Calculated properties

[r2SCAN] Co2Cl3Br3, sheet: frequency of the lowest Γ-point optical mode (negative values denote imaginary frequencies) = 94.06 cm⁻¹
[MACE-MPA-0 (machine-learned potential)] MgCa2Zn2O5 (R3m): G_VRH = 19.85 GPa, Hill Young's modulus EH = 55.48 GPa, c11 = 134.5 GPa, c12 = 70.32 GPa, c13 = 57.69 GPa, c33 = 169.8 GPa
[PBE] HfTiO4 (P-4m2): frequency of the lowest Γ-point optical mode (negative values denote imaginary frequencies) = -133.6 cm⁻¹, mean clamped-ion dielectric constant = 6.624
[r2SCAN] WSi2 (Fm-3m): volume = 17 Å³ per atom [expt.: WSi2 (I4/mmm): volume = 13.48 Å³/atom (diffraction)]
[mBJ] Hf2S3Se (P3m1), under 8 GPa pressure: electron effective mass m* = 0.54 m₀
[PBE] MoAs (I4_1md), (001)-plane biaxial strain: +0.5%: computed bandgap energy = 0.0 eV
[HSE06] CaZnO2 (R-3m): computed minimum direct band gap = 3.930 eV
[MACE-MPA-0 (machine-learned potential)] BaPbZr2O6 (Pmm2), uniaxial strain ε = -1.6% along [001]: volume = 15 Å³ per atom
[HSE06@PBE] Bi2Te3, freestanding sheet: computed bandgap energy = 1.5 eV
[PBEsol] TiVSiGe (Pm): unit-cell parameter a = 2.800 Å, cell length b = 3.665 Å, c-axis lattice parameter = 5.647 Å, density = 5.865 g/cm3, average nearest-neighbor distance ⟨dNN⟩ = 2.508 Å, angle β between the conventional lattice vectors a and c = 102.9 deg
[r²SCAN+rVV10] Cu5Co3 (Im-3m): magnetic moment = 0.7 μB/atom
[r2SCAN] CeB6 (Pm-3m): DOS near EF (about ±0.2 eV) = 0.687 states/eV per atom, near-EF spin polarization = 77.21 %, largest local spin magnetic moment μ_spin = 0.877 μB [expt.: ordered moment = 0.7 μB (CaB6 type, for Ce, 1.3 K)]
[HSE06@PBE] Ga2O3 (P3_121): computed bandgap energy = 3.4 eV [expt.: Ga2O3 (phase not stated): band gap = 4.8 eV (native surface oxide on Ga)]
[LDA] LaFe3B4O12 (R32) (remark: not the ground state): magnetic moment = 0.8 μB/atom
[LDA] ScTaCl8 (P2), +2.25% shear strain between [010] and [100]: computed bandgap energy = 1.8 eV
[PET-MAD-S 1.6 (machine-learned potential)] TaSbO5 (Cmcm) (remark: without LO-TO splitting): highest-frequency Γ mode without LO–TO splitting = 987 cm⁻¹